Calculated properties

Q: What does PBE0 give for a two-dimensional crystal of ordered W0.5Mo0.5S2?
A: The ionization potential is 6.67 eV.

Task: estimate the GGA-PBE result for the (11-20) surface of WP in P-6m2 (11.2 Å film).
Answer: density of states within about 0.2 eV of the Fermi level 0.550 states/eV per atom

Q: What does r²SCAN give for the (110) surface of Mg2AgZn in Fm-3m (11.7 Å film)?
A: The surface energy is 0.85 J/m².

Q: What does HSE06@PBE give for the 3C-SiC (110) surface (film thickness: 6.2 Å, termination: H)?
A: The computed band gap is 3.45 eV.
As measured, bulk SiC (3C, F-43m) has a band gap of 2.4 eV (300 K).

Task: estimate the GGA-PBE result for Hf substituting for Ta in Ta2NbC2 in R-3m (1 in 14).
Answer: lattice constant a 3.163 Å, lattice constant c 22.48 Å, mean distance from the doped site to its 3 nearest neighbours 2.226 Å and change in volume per atom 0.667 %

Task: estimate the GGA-PBE result for FeB-type MnB in Pnma.
Answer: volume 8.3 Å³ per atom
In experiments on it, the volume is 8.58 Å³/atom (diffraction).

Task: estimate the r²SCAN result for the tetragonal double perovskite Sr2GaSbO6 (100) surface (5.5-Å-thick slab).
Answer: electron affinity 2.93 eV

Q: What does LDA give for the intermetallic RuIr (11-20) surface in P-6m2 (8.1-Å-thick slab) (remark: doubtful: it includes the strain energy of another functional's geometry)?
A: The surface energy is 3.94 J/m².

Task: estimate the r2SCAN+SOC result for the (11-20) facet of indium gallium aluminum phosphide (In2GaAl2P5) in R3m (6.0-Å-thick slab) (remark: doubtful: it includes the strain energy of another functional's geometry).
Answer: surface energy 0.88 J/m²

Q: What does AM05 give for the (100) surface of Cd3SeTe2 in I-4m2 (4.5 Å film)?
A: The ionization potential is 5.29 eV.

Q: What does revPBE give for Al11GeH36 in C2/m (remark: doubtful)?
A: The largest spin moment on one atom is 0.039 μB.

Task: estimate the GGA-PBE result for a neutral H interstitial in WN in P-3m1 (36-atom cell, W-rich) (remark: doubtful: it includes the strain energy of another functional's geometry).
Answer: defect formation energy 2.16 eV

Task: estimate the GGA-PBEsol result for a thin (110)-oriented layer of manganese oxide (MnO) (thickness ~9 Å, Co replacing the outermost Mn atoms).
Answer: density of states within about 0.2 eV of the Fermi level 0.692 states/eV per atom, spin polarisation near the Fermi level 9.16 % and largest spin moment on one atom 4.215 μB

Task: estimate the PBEsol+D3(BJ) result for sodium lithium cadmium chloride (Na2Li4CdCl8) in I4/mmm.
Answer: bulk modulus 30 GPa

Q: What does GGA-PBEsol give for ordered In0.5Ga0.5N in Cm?
A: The energy of formation is -0.24 eV per atom.

Task: estimate the GGA-PBEsol result for the Si_Ga defect (site 2 of 2) in ordered Ga0.5Al0.5As in Cm (1 of 9 replaced).
Answer: substitution energy 1.40 eV

Q: What does GGA-PBE give for GaAl2PAs2 in Imm2?
A: The computed band gap is 1.48 eV.

Q: What does GGA-PBE give for the AlB2P3 (11-20) surface in P3m1 (3.4-Å-thick slab)?
A: The electron affinity is 4.13 eV.

Q: What does PET-OMat-S (machine-learned potential) give for Li4Cl3Br in C2/m?
A: The bulk modulus is 29 GPa.

Task: estimate the rSCAN result for InGa3As3Sb in Cm.
Answer: computed band gap 0.27 eV

Task: estimate the GGA-PBEsol result for Ga substituting for Ge in HfTiSiGe in Pmmm (25% Ga).
Answer: lattice constant a 3.778 Å, lattice constant b 3.812 Å, lattice constant c 4.514 Å, mean distance from the doped site to its 12 nearest neighbours 2.826 Å and change in volume per atom -0.270 %

Task: estimate the MACE-MPA-0 (machine-learned potential) result for the (11-20) surface of Ga2AsSb in P3m1 (6.3 Å film).
Answer: surface energy 0.38 J/m²

Q: What does GGA-PBE give for Na3AsP2H18 in P-3m1?
A: The energy of formation is 0.16 eV per atom.

Task: estimate the revPBE+D3(BJ) result for the CaC2-type LuC2 (100) surface (3.5-Å-thick slab).
Answer: work function 3.59 eV